Compound; Symmetry; Case; Functional; Result; lab value
CaSiN2; Pbca, #61; at the r2SCAN geometry; B3LYP; computed band gap 5.21 eV; optical gap = 4.16 eV (orthorhombic, powder, diffuse reflection spectrum)
K2O2; Cmce; -; PBE0; computed lowest direct bandgap 4.86 eV; -
TiAl3-type TaPd3; -; -; SCAN; "a-axis lattice constant 3.879 Å; c-axis lattice parameter 7.949 Å"; a = 3.89 Å (TiAl3 type (DO22))
PrNi5; P6/mmm, #191; -; DFT (PBE); mean atomic volume 14.3 Å³/atom; volume = 14.17 Å³/atom (diffraction)
YbAgGe; P-62m; -; vdW-DF2; "a-axis lattice constant 7.647 Å; c-axis lattice parameter 4.189 Å"; a = 7.05, c = 4.14 Å (ZrNiAl type, 298 K)
CrAs; Pnma; -; AM05; "spin moment at the Cr site 0.97 Bohr magnetons; spin moment at the As site 0.02 Bohr magnetons"; ordered moment = 1.67 μB (MnP type, for Cr, double helix)
pyrochlore Nd2Zr2O7; -; -; MS2; formation energy from the elements -3.54 eV per atom; formation enthalpy = -967.24 kcal/mol (298 K)
c-Si; -; -; revPBE; a-axis lattice constant 5.493 Å; a = 5.435 Å